{"compound": "WMo3SeTe7", "space_group": "P3m1, No. 156", "system": "neutral tungsten-on-tellurium antisite (W_Te) (site 5 of 7), 36-atom cell, from the pure elements", "method": "rVV10", "formation energy E_f [eV]": 4.29}
{"compound": "TaNbN2", "space_group": "Imm2", "system": "(100) surface, 8.9 Å film", "method": "DFT-PBE", "E_surf [J/m2]": 2.97}
{"compound": "In3Al2P4Sb (010) surface", "space_group": "Cm, No. 8", "system": "6.2 Å film", "method": "SCAN", "ionisation energy [eV]": 5.45}
{"compound": "Al (110) surface", "space_group": "Fm-3m, No. 225", "system": "5.7 Å film", "method": "DFT-PBEsol", "average nearest-neighbor distance ⟨dNN⟩ [Å]": 2.778, "geometric slab thickness excluding atomic radii [Å]": 4.103, "minimum atomic pair distance r_min [Å]": 2.778}
{"compound": "ZnAl2", "space_group": "P-3m1", "system": "(10-10) surface, 9.7 Å film", "method": "DFT-PBEsol", "E_surf [J/m2]": 1.02}
{"compound": "Li2SnN2 (10-11) surface", "space_group": "P-3m1, No. 164", "system": "10.0 Å film", "method": "DFT-PBEsol", "E_surf [J/m2]": 1.44}
{"compound": "Pt5Rh3", "space_group": "I4/mmm, No. 139", "method": "PET-OMAD-S (machine-learned potential)", "cell volume per atom [Å^3/atom]": 14.4}
{"compound": "wolframite-type ScTaO4", "space_group": "P2/c", "system": "neutral Ta-on-Sc antisite, 24-atom cell", "method": "RPBE", "net spin magnetisation per cell [μB]": 1.999, "largest on-site spin moment [μB]": 0.898}
{"compound": "GeSSe", "space_group": "C2, No. 5", "system": "neutral lithium interstitial defect (Li_i), 36-atom cell", "method": "mBJ", "calculated largest eigenvalue gap in the neighborhood of the Fermi level [eV]": 2.093, "calculated energy gap between occupied and unoccupied states [eV]": 0.000}
{"compound": "YVO4 (100) surface", "space_group": "I41/amd, No. 141", "system": "10.7 Å film", "method": "optB86b-vdW", "remark": "doubtful: it includes the strain energy of another functional's geometry", "E_surf [J/m2]": 0.74}
{"compound": "NbCo2Al", "space_group": "P4/mmm, No. 123", "method": "DFT-PBE", "lattice parameter along the a axis [Å]": 2.797, "lattice parameter c [Å]": 6.569}
{"compound": "Be4PdZn", "space_group": "F-43m", "system": "In substituting for Zn, 1 in 4", "method": "vdW-DF-C09", "remark": "doubtful: it includes the strain energy of another functional's geometry", "substitution energy [eV]": 1.21}
{"compound": "monoclinic ZrO2", "space_group": "P21/c", "system": "Y substituting for Zr, 1 in 8", "method": "DFT-PBEsol", "lattice parameter along the a axis [Å]": 5.220, "lattice constant b [Å]": 5.218, "lattice parameter c [Å]": 5.329, "average of the 7 shortest interatomic distances from the doping site [Å]": 2.265, "volume change per atom [%]": 2.400}
{"compound": "Sc2In3AlN6", "space_group": "Pm, No. 6", "system": "neutral vacant nitrogen site (Va_N) (next to 2 Al, 3 In and 1 Sc), 24-atom cell, from the pure elements", "method": "SevenNet-l3i5 (machine-learned potential)", "formation energy E_f [eV]": 1.72}
{"compound": "ZrNbO4", "space_group": "P-4m2, No. 115", "system": "hafnium substituting for zirconium (Hf_Zr), 1 in 4", "method": "DFT-PBEsol", "remark": "doubtful", "density of states within about 0.4 eV of the Fermi energy [states/eV per atom]": 0.504}
{"compound": "Al2PAs", "space_group": "P-4m2, No. 115", "method": "PBE+D3(BJ)", "calculated largest eigenvalue gap in the neighborhood of the Fermi level [eV]": 1.212, "calculated energy gap between occupied and unoccupied states [eV]": 1.212}
{"compound": "Ta2TiVO8", "space_group": "Cm, No. 8", "method": "DFT-PBEsol", "density of states within about 0.4 eV of the Fermi energy [states/eV per atom]": 0.343, "spin polarisation near the Fermi level [%]": 56.62, "largest on-site spin moment [μB]": 1.927}
{"compound": "CrFeTe2", "space_group": "P-3m1", "system": "(11-20) surface, 4.0 Å film", "method": "DFT (LDA)", "density of states within about 0.2 eV of the Fermi energy [states/eV per atom]": 1.485, "spin polarisation near the Fermi level [%]": -39.36, "largest on-site spin moment [μB]": 2.986}
{"compound": "Pb2ZrTiO6", "space_group": "Pmm2, No. 25", "method": "DFT-HSE06", "calculated largest eigenvalue gap in the neighborhood of the Fermi level [eV]": 3.680, "calculated energy gap between occupied and unoccupied states [eV]": 3.680}
{"compound": "HfMoN2 (11-20) surface", "space_group": "P-6m2, No. 187", "system": "4.5 Å film", "method": "DFT-PBE", "electron work function [eV]": 3.70}
{"compound": "Mg5ZnS6", "space_group": "Cmmm, No. 65", "system": "neutral vacant sulfur site (Va_S) (site 2 of 4), 24-atom cell, from the pure elements", "method": "SevenNet-0 (machine-learned potential)", "formation energy E_f [eV]": 2.78}
{"compound": "Hf4CN", "space_group": "Cmmm, No. 65", "method": "rSCAN", "density of states within about 0.4 eV of the Fermi energy [states/eV per atom]": 0.429}
{"compound": "NiO", "space_group": "R-3m, No. 166", "system": "neutral vacant oxygen site (Va_O), 28-atom cell", "method": "DFT-r2SCAN", "calculated largest eigenvalue gap in the neighborhood of the Fermi level [eV]": 1.408, "calculated energy gap between occupied and unoccupied states [eV]": 1.408, "measured": "undoped NiO (R-3m): band gap = 3.5 eV (4 K, optical reflectivity)"}
{"compound": "HfO2", "space_group": "P42/nmc", "system": "(100) surface, 9.0 Å film", "method": "HSE06@PBE", "calculated electronic band gap [eV]": 4.76, "measured": "bulk HfO2 (monoclinic, P21/c): band gap = 5.8 eV"}
{"compound": "Ta2NbCN2 (010) surface", "space_group": "Amm2, No. 38", "system": "13.8 Å film", "method": "DFT-r2SCAN", "electron work function [eV]": 4.53}
{"compound": "In2PAs (11-20) surface", "space_group": "R3m, No. 160", "system": "6.4 Å film", "method": "PBE+D3(BJ)", "ionisation energy [eV]": 5.06}
{"compound": "HfTaSi2", "space_group": "R-3m", "system": "neutral Hf vacancy, 28-atom cell, from the pure elements", "method": "PET-OMAD-S (machine-learned potential)", "formation energy E_f [eV]": 2.06}
{"compound": "MgSiP2", "space_group": "R-3m", "system": "(10-10) surface, 7.1 Å film", "method": "DFT (LDA)", "remark": "doubtful", "density of states within about 0.2 eV of the Fermi energy [states/eV per atom]": 0.309}
{"compound": "Ti4ZnSnN2", "space_group": "P-6m2, No. 187", "method": "DFT (LDA)", "lattice parameter along the a axis [Å]": 3.021, "lattice parameter c [Å]": 13.22}
{"compound": "PbCd2S3 (100) surface", "space_group": "Imm2, No. 44", "system": "4.2 Å film", "method": "HSE06@PBE", "calculated electronic band gap [eV]": 3.39}
{"compound": "Fe2CoNi (100) surface", "space_group": "I-4m2, No. 119", "system": "3.5 Å film", "method": "DFT-PBEsol", "density of states within about 0.2 eV of the Fermi energy [states/eV per atom]": 1.105, "spin polarisation near the Fermi level [%]": -69.37, "largest on-site spin moment [μB]": 2.840}
{"compound": "Ag (11-20) surface", "space_group": "R-3m, No. 166", "system": "5.7 Å film", "method": "DFT (LDA)", "density of states within about 0.2 eV of the Fermi energy [states/eV per atom]": 0.355}